Calculated properties

* AlP$_3$N$_4$ in No. 44: PBE+D3(BJ) calculated electronic band gap 0.00 eV
* CsLuMn2O6 in P-6m2, at 6 GPa: SCAN (remark: doubtful: the gap is so narrow that the bands may be crossed or inverted) calculated electronic band gap 0.12 eV
* ZrTaNb$_2$N$_4$ in No. 123, on the lattice of TiTaNb2N4: PBEsol calculated electronic band gap 0.00 eV
* caesium hexafluorosilicate (Cs$_2$SiF$_6$) in No. 225: PBEsol calculated electronic band gap 7.20 eV
* Ti$_2$TaVS$_8$ in No. 35: PBE+U calculated electronic band gap 0.00 eV
* SnMgSiGeN$_4$ in No. 8, +1% biaxial strain in the (001) plane: HSE06@PBE calculated electronic band gap 1.80 eV
* Ba2LaNbO6 in C2/m, -2% biaxial strain in the (100) plane: HSE06@PBE calculated electronic band gap 5.11 eV
* ScPb$_2$NbO$_6$ in No. 38, -1.5% biaxial strain in the (001) plane: WC calculated electronic band gap 2.68 eV [experimental value: unstrained ScPb2NbO6 (alloy, Pm-3m): band gap = 3.2 eV (optical absorption edge)]
* vacancy-ordered double perovskite Rb2PtCl6 in Fm-3m: HSE06@PBE calculated electronic band gap 3.25 eV
* Sr$_2$NbPbO$_6$ in No. 123: vdW-DF-C09 calculated electronic band gap 0.00 eV
* InGaS$_2$ in No. 187, on the lattice of InGaSe2: rSCAN calculated electronic band gap 0.84 eV
* 2H-molybdenum ditelluride in No. 194: HSE06@PBE calculated electronic band gap 1.06 eV [experimental value: band gap = 1.0 eV (2H)]
* yttrium(III) oxide (Y$_2$O$_3$) in No. 164, on the lattice of La2O3: WC calculated electronic band gap 3.48 eV [experimental value: unstrained Y2O3 (cubic, Ia-3): band gap = 5.6 eV]
* TiSn$_2$S$_6$, 2D slab: PBE calculated electronic band gap 0.61 eV
* HfZr in No. 187: vdW-DF-cx calculated electronic band gap 0.00 eV
* Fe$_3$Ir$_4$In in No. 47: PBEsol calculated electronic band gap 0.00 eV